Computed values

[PBEsol] VTe2, isolated sheet: largest single-site spin moment (m_max) = 0.871 Bohr magnetons
[PBE+U] Ti2Cr2O7 (No. 12): largest single-site spin moment (m_max) = 2.770 Bohr magnetons
[optB88-vdW] AgCrO2 (C2/m), -1% biaxial strain in the (100) plane: largest single-site spin moment (m_max) = 2.555 Bohr magnetons
[PBE+U] GdEuReC2 (Pnma): largest single-site spin moment (m_max) = 6.950 Bohr magnetons
[PBE+U] Fe7La2Ba4O15 (No. 65): largest single-site spin moment (m_max) = 4.090 Bohr magnetons
[LDA] Mo2FeRbO8 (No. 164), uniaxial [1-100] strain of -1.5%: largest single-site spin moment (m_max) = 0.884 Bohr magnetons, strain energy E_s = 1.065 meV per atom, uniaxial tensile stress (negative in compression) = -1.529 GPa [observed: unstrained Mo2FeRbO8 (P-3): ordered moment 3.9 μB (for Fe, 2 K, neutron diffraction)]
[PBE] TiMnO3-I, under +3.38% shear between [1-100] and [11-20]: largest single-site spin moment (m_max) = 4.305 Bohr magnetons, strain energy E_s = 2.791 meV per atom, shear stress τ = 2.412 GPa [observed: unstrained TiMnO3 (R-3): ordered moment 4.6 μB (for Mn, neutron diffraction)]
[r2SCAN] CoAg2Al (P3m1) (remark: doubtful): largest single-site spin moment (m_max) = 1.546 Bohr magnetons
[PBE+U] Cr2S2O9 (No. 43): largest single-site spin moment (m_max) = 1.250 Bohr magnetons
[r2SCAN] Fe2CsP6O18 (No. 8): largest single-site spin moment (m_max) = 4.010 Bohr magnetons
[vdW-DF] V2LiO4 (No. 10): largest single-site spin moment (m_max) = 1.550 Bohr magnetons, energy difference ΔE with respect to the P21/m phase = 4.85 meV per atom
[PBEsol+U] SbVO4 (No. 119) (remark: not the ground state): largest single-site spin moment (m_max) = 1.845 Bohr magnetons
[PBEsol] O3-VNaO2 (remark: not the ground state): largest single-site spin moment (m_max) = 1.785 Bohr magnetons [observed: VNaO2 (C2/m): ordered moment 0.98 μB (powder, for V)]
[r²SCAN+rVV10] CaMnO2 (R-3m) (remark: not the ground state): largest single-site spin moment (m_max) = 4.525 Bohr magnetons
[r2SCAN] FeCo2Rb5O6 (No. 122): largest single-site spin moment (m_max) = 3.820 Bohr magnetons
[HSE06] SnCoLa2O6 (No. 225), under an applied pressure of 5 GPa: largest single-site spin moment (m_max) = 0.850 Bohr magnetons
[PBEsol] VSrEuO4 (No. 107): largest single-site spin moment (m_max) = 6.416 Bohr magnetons
[LDA] SnTi2MnO6 (No. 146), biaxially strained by +2% in the (0001) plane: largest single-site spin moment (m_max) = 4.715 Bohr magnetons
[PW91] D023 MnPd3 (I4/mmm), spins alternating (100) planes: largest single-site spin moment (m_max) = 3.972 Bohr magnetons [observed: MnPd3 (tetragonal, I4/mmm): ordered moment 4.1 μB (for Mn, 77 K)]
[r2SCAN] Mn4ScO8 (No. 186): largest single-site spin moment (m_max) = 4.380 Bohr magnetons
[PBE] rutile NiF2: largest single-site spin moment (m_max) = 1.630 Bohr magnetons [observed: ordered moment 2 μB (rutile, for Ni)]
[RPBE] BiMn2I (No. 156): largest single-site spin moment (m_max) = 4.267 Bohr magnetons
[PBE] Fe3Cr3Ta6C2 (No. 44): largest single-site spin moment (m_max) = 1.380 Bohr magnetons
[HSEsol] PbSc2CuO6 (No. 187): largest single-site spin moment (m_max) = 0.591 Bohr magnetons
[PBEsol+U] TaAlMn2O6 (No. 225) (remark: not the ground state): largest single-site spin moment (m_max) = 4.761 Bohr magnetons
[r2SCAN] Mn3CuScO8 (No. 186): largest single-site spin moment (m_max) = 3.060 Bohr magnetons
[r2SCAN] ZrCo2K2O6 (No. 12): largest single-site spin moment (m_max) = 2.850 Bohr magnetons
[PBE] Mn2SrP4 (No. 70): largest single-site spin moment (m_max) = 0.190 Bohr magnetons
[PBEsol+U] CrRuO3 (R3c) (remark: not the ground state): largest single-site spin moment (m_max) = 2.395 Bohr magnetons
[PBE] LaMnSi3 (P63/mmc): largest single-site spin moment (m_max) = 1.460 Bohr magnetons
[PBEsol+U] MnSe (No. 166), biaxially strained by -1% in the (0001) plane: largest single-site spin moment (m_max) = 4.479 Bohr magnetons
[PBEsol] VOCl (No. 13): largest single-site spin moment (m_max) = 1.401 Bohr magnetons [observed: ordered moment 1.3 μB (monoclinic low-temperature phase, P112/n, for V, 2 K, neutron powder diffraction)]